| Crystal | Symmetry | Case | Theory | Remark | Result | measured |
|---|---|---|---|---|---|---|
| BaPbZr2O6 | Amm2 | - | BLYP | - | formation energy -3.11 eV atom⁻¹ | - |
| GaB3N2P2 | Imm2 | - | MACE-MPA-0+D3(BJ) (machine-learned potential) | doubtful: it relaxed to a cell whose proportions differ from the given one's by over 8%; without LO-TO splitting | highest Γ-point phonon frequency 1098 cm⁻¹ | - |
| α-quartz SiO2 | P3121 | -3% biaxial strain in the (0001) plane | non-SCC DFTB (tight binding) | - | strain energy per atom 5.602 meV per atom; mean in-plane normal stress in the tension-positive convention -2.608 GPa | - |
| ordered InP0.5As0.5 | P-4m2 | - | PW91 | doubtful: the k-mesh, or the interpolation on it, may be too coarse; without LO-TO splitting | highest Γ-point phonon frequency 281 cm⁻¹ | - |
| CuPt-ordered In0.5Ga0.5Sb | - | +1% uniaxial strain along [11-20] | PET-OMat-S (machine-learned potential) | without LO-TO splitting | highest Γ-point phonon frequency 192 cm⁻¹ | - |
| Li2GaAlO4 | C2/m | +2% biaxial strain in the (001) plane | DFT (r2SCAN) | - | average volume per atom 8.6 Å³ per atom | - |
| AgTlSe2 | P3m1 | - | DFT (PBE) | - | average volume per atom 30.7 Å³ per atom | AgTlSe2 (P-31m): volume = 28.01 Å³/atom (diffraction) |
| TaS2 | - | two-dimensional structure | DFT (PBEsol) | without LO-TO splitting | highest Γ-point phonon frequency 393 cm⁻¹ | - |
| In2AlSb2As | P3m1 | - | PET-OMat-S (machine-learned potential) | - | formation energy -0.17 eV atom⁻¹ | - |
| Mo3Ag | P2/m | +1.5% uniaxial strain along [100] | DFT (LDA) | - | average volume per atom 15.3 Å³ per atom | - |
| MnBi | P63/mmc | - | DFT (LDA) | - | Fermi velocity averaged over the Fermi surface 3.484 10⁵ m/s; spin polarization near EF -22.55 %; maximum local spin moment 2.961 μ_B | ordered moment = 3.9 μB (for Mn, at 5 K, by neutron diffraction, on a single crystal) |
| Al3P2As | P3m1 | +1.5% uniaxial strain along [1-100] | DFT (PBEsol) | - | average volume per atom 21.4 Å³ per atom | - |
| Li3Ag2F5 | Immm | +0.8% biaxial strain in the (001) plane | DFT (PBEsol) | - | average volume per atom 10.6 Å³ per atom | - |
| Sc2InN3 | Immm | -2% uniaxial strain along [010] | DFT (LDA) | doubtful: it includes the strain energy of another functional's geometry | strain energy per atom -2.757 meV per atom | - |
| Hf3Co3Ge2Si | P-62m | - | DFT (PBE) | - | D(E) averaged from about 0.2 eV below to about 0.2 eV above EF 0.640 states/eV per atom; spin polarization near EF 7.66 %; maximum local spin moment 0.270 μ_B | - |
| Cd3STe2 | Cm | -2.4% biaxial strain in the (001) plane | Stillinger-Weber (force field) | - | strain energy per atom 10.09 meV per atom; mean in-plane normal stress in the tension-positive convention -2.206 GPa | - |
| ordered Hf0.75Zr0.25Se2 | C2/m | -2% biaxial strain in the (100) plane | r2SCAN+rVV10 | doubtful | electron band mass 0.40 m_0 | - |
| Na2SnWO6 | R-3 | - | DFT (PBE) | doubtful: it includes the strain energy of another functional's geometry | formation energy -1.89 eV atom⁻¹ | - |
| CrFeBr6 | - | sheet, -0.8% biaxial strain in its plane | revPBE | not the ground state | E_vac − E_CBM 5.88 eV | - |
| TiSiSb2O | Cm | - | DFT (r2SCAN) | - | computed band gap Eg 0.00 eV | - |
| Cs2LiMnF6 | Fm-3m | - | PET-OMat-S (machine-learned potential) | - | average volume per atom 16.5 Å³ per atom | - |
| ordered W0.5Mo0.5Se2 | P-6m2 | - | PBE0@PBE | - | computed direct gap Eg,dir 2.611 eV | W0.5Mo0.5Se2 (alloy, P63/mmc): smallest direct gap = 1.6 eV (80 K, reflectance) |
| Sc2Se2Te | R-3m | - | rVV10 | - | electron band mass 0.77 m_0 | - |
| Ti4ZnSnN2 | P-6m2 | -1% biaxial strain in the (0001) plane | optB86b-vdW | - | D(E) averaged from about 0.2 eV below to about 0.2 eV above EF 0.571 states/eV per atom; strain energy per atom 2.614 meV per atom; mean in-plane normal stress in the tension-positive convention -2.768 GPa | - |